## ZnSnO2 (space group Imma)
DFT (r2SCAN) results
hole mass (harmonic mean over directions): 0.891 m_e

## Fe3Mn (space group P4/mmm), biaxial ε_∥ = +1%, (100) plane
MEAM (force field) results
energy relative to the unstrained cell: 1.532 meV/atom
mean in-plane stress, positive in tension: 2.075 GPa

## Ni8Ge3Si5 (space group Cm)
DFT (PBEsol) results
lattice constant a: 11.23 Å
lattice constant b: 6.724 Å
lattice constant c: 5.216 Å
density: 6.981 g/cm³
mean distance to the nearest neighbour: 2.286 Å
β of the conventional cell: 90.04 °

## Mg2HgSeTe2 (space group I-4m2), +3.6% biaxial strain in the (001) plane
PET-MAD-S 1.6 (machine-learned potential) results
lowest optical phonon at the zone centre (negative if imaginary): 36.64 cm⁻¹

## B1 PbS, +1.2% strain applied along the [001] axis
DFT (r2SCAN) results
volume: 26.7 Å³/atom
observed: unstrained PbS (Fm-3m): volume = 26.15 Å³/atom (diffraction)

## TaW (space group R-3m)
EAM (force field) results
volume: 17.5 Å³/atom

## Mg2Co3O5 (space group I-4m2), at 12 GPa
PET-OMat-S (machine-learned potential) results
volume: 11.2 Å³/atom

## Ta3SiC4 (space group P-43m), +1% uniaxial strain along [001]
DFT (PBEsol) results
density of states within about 0.2 eV of the Fermi level: 0.547 states/eV per atom
energy relative to the unstrained cell: 0.616 meV/atom
uniaxial stress, positive in tension: 1.553 GPa

## FeMnLi2O4 (space group P2), +0.75% strain applied along the [010] axis
PET-OMat-S (machine-learned potential) results
volume: 9.5 Å³/atom

## ZnSiN2 (space group P3m1), at 6 GPa
AM05 results
volume: 10.1 Å³/atom

## Ni2Nd3SrO8 (space group Amm2)
DFT (r2SCAN) results
remark: 4f levels left out
calculated gap between filled and empty bands at the mesh's k-points, which can be wider than the band gap (0 if under 0.1 eV): 0.56 eV

## AlBSb2, 2D sheet
DFT (r2SCAN) results
electron affinity: 4.09 eV

## SrI2 (space group Fm-3m), +1.5% biaxial strain in the (001) plane
DFT (r2SCAN) results
density: 4.251 g/cm³
mean distance to the nearest neighbour: 3.512 Å
shortest distance from I to its first shell of neighbours: 3.512 Å
longest distance from I to its first shell of neighbours: 3.512 Å
strain normal to the (001) plane: -0.498 %
observed: unstrained SrI2 (Pbca): density = 4.55 g/cm³

## B3PSb2 (space group P3m1)
DFT (PBEsol) results
lattice constant a: 3.544 Å
lattice constant c: 8.700 Å
density: 5.385 g/cm³
mean distance to the nearest neighbour: 2.101 Å
shortest distance from B to its first shell of neighbours: 1.932 Å
longest distance from B to its first shell of neighbours: 2.285 Å

## NbTaLi2O6 (space group R3), under biaxial strain of +3% in the (0001) plane, other dimensions fixed
DFT (PBE) results
energy relative to the unstrained cell: 18.26 meV/atom
mean in-plane stress, positive in tension: 8.421 GPa

## SnGeN2 (space group I-42d), under 4 GPa pressure
DFT (PBE) results
volume: 14.4 Å³/atom

## Cd3MgO4 (space group P3m1), -0.5% strain applied along the [0001] axis
PET-OMAD-S (machine-learned potential) results
energy relative to the unstrained cell: 0.092 meV/atom
uniaxial stress, positive in tension: -0.363 GPa

## B2 TiAu (space group Pm-3m)
hybrid DFT (HSE06) results
net magnetic moment: 0.79 μB/atom

## rock-salt LiCl (space group Fm-3m)
DFT (PBE) results
hole mass (harmonic mean over directions): 1.181 m_e

## hcp Cu (space group P63/mmc)
DFT (PBE) results
volume: 12.0 Å³/atom
observed: Cu (Fm-3m): volume = 11.79 Å³/atom (293 K, diffraction)

## HfTi2CN2 (space group P3m1)
MACE-MPA-0 (machine-learned potential) results
elastic constant C44: 185.3 GPa

## GaBNP (space group P-6m2), +2.4% strain applied along the [11-20] axis
revPBE+D3(BJ) results
remark: doubtful: the gap is so narrow that the bands may be crossed or inverted
calculated smallest direct gap: 0.282 eV

## B3NP2 (space group Imm2), under biaxial strain of +3% in the (100) plane, other dimensions fixed
DFT (LDA) results
hole mass (harmonic mean over directions): 0.303 m_e

## SnVSe4, 2D sheet, uniaxial strain of +1% in the sheet plane, transverse to the shortest primitive vector
DFT (PBEsol) results
transverse strain in the plane: -0.226 %